DFT results

Zr3Ge3N8 (#166) / DFT-PBEsol / lattice parameter along the a axis 6.084 Å / c-axis length 15.48 Å
Fe3Sn (Fm-3m), (110) surface, 8.4 Å film / DFT (LDA) (remark: doubtful: it includes the strain energy of another functional's geometry) / specific surface energy 1.99 J/m2
FeCo6 (R-3m) / MEAM (force field) (remark: without LO-TO splitting) / highest Γ-point phonon frequency 351 1/cm
antifluorite Rb2Se / DFT-PBE / volume per atom 44.3 Å³ per atom; vs experiment: volume 42.97 Å³/atom (diffraction)
Sb2Te3 (Pnma), sheet, 2 layers / PET-OMat-S+D3(BJ) (machine-learned potential) / energy of cleavage 0.53 J/m2
NbPS (Immm), (001) surface, 18.0 Å film / DFT-PBE / N(E) within ~0.2 eV of E_F 0.427 states/eV per atom
(010)-oriented InAlN2 surface (#26), 11.5 Å film / DFT-PBE / ionisation energy 5.17 eV
(11-20)-oriented In5N2P3 surface (#160), 7.8 Å film / DFT (r2SCAN) / specific surface energy 0.55 J/m2
(11-20)-oriented delafossite PdCoO2 surface (#166), 8.6 Å film / DFT-PBE / mean nearest-neighbour (NN) spacing 1.908 Å / film thickness t from the outermost nuclear positions 7.128 Å / min. internuclear distance 1.845 Å
(11-20)-oriented InGaN2 surface (#156), 6.7 Å film / DFT (LDA) / ionisation energy 5.87 eV
C14 HfAl2 (P63/mmc), (10-10) surface, 13.5 Å film / DFT (LDA) / computed band gap 0.00 eV
cubic V3Si, Sb-on-Si substitution, 1 in 8 / DFT (r2SCAN) / lattice parameter along the a axis 4.713 Å / average bond length at the dopant site (12 nearest neighbors) 2.729 Å / change in average atomic volume 2.012 %
β-Si3N4 (P63/m), neutral Si vacancy, 28-atom cell / DFT-PBE / net magnetic moment of the simulation cell (spin only) 3.909 μB / maximum local spin moment 0.816 μB
Si4Ge3C (#215), neutral Si on the Ge site, 32-atom cell / DFT-PBE / mean radial shift ⟨Δr⟩ of the defect's first neighbours (negative if inward) -0.043 Å / maximum change in position of a host atom 0.043 Å
(100)-oriented BaAl4 surface (#139), 13.6 Å film / DFT-PBE / N(E) within ~0.2 eV of E_F 0.364 states/eV per atom
(100)-oriented CaCdF4 surface (#12), 12.5 Å film / PBEsol+D3 / E_vac − E_CBM 3.45 eV
(001)-oriented α-WSi2 surface, 15.6 Å film / r²SCAN+SOC (remark: doubtful: it includes the strain energy of another functional's geometry) / specific surface energy 2.67 J/m2
Ni2MnGa (#139) / DFT-PBE / volume per atom 12.2 Å³ per atom
NiSnO2, freestanding sheet / DFT-PBE / formation energy from the elements -0.93 eV atom⁻¹
GeSiO4 (#20), Ag-on-Si substitution, 1 in 4 / DFT (r2SCAN) / net magnetic moment of the simulation cell (spin only) 1 μB / maximum local spin moment 0.210 μB
(11-20)-oriented α-GeTe surface (#160), 8.3 Å film / BLYP / computed direct band gap 0.749 eV
AlB3SbAs3 (R3m) / PET-OMAD-S+D3(BJ) (machine-learned potential) / formation energy from the elements 0.21 eV atom⁻¹
high-temperature clinoenstatite (MgSiO3) (C2/c), (001) surface, 9.9 Å film / DFT-PBEsol / ionisation energy 6.19 eV
Mo2STe3 (#156), Sb-on-Te substitution (site 3 of 3), 16.7% Sb / PW91 (remark: doubtful) / net magnetic moment of the simulation cell (spin only) 0.001 μB / maximum local spin moment 0.001 μB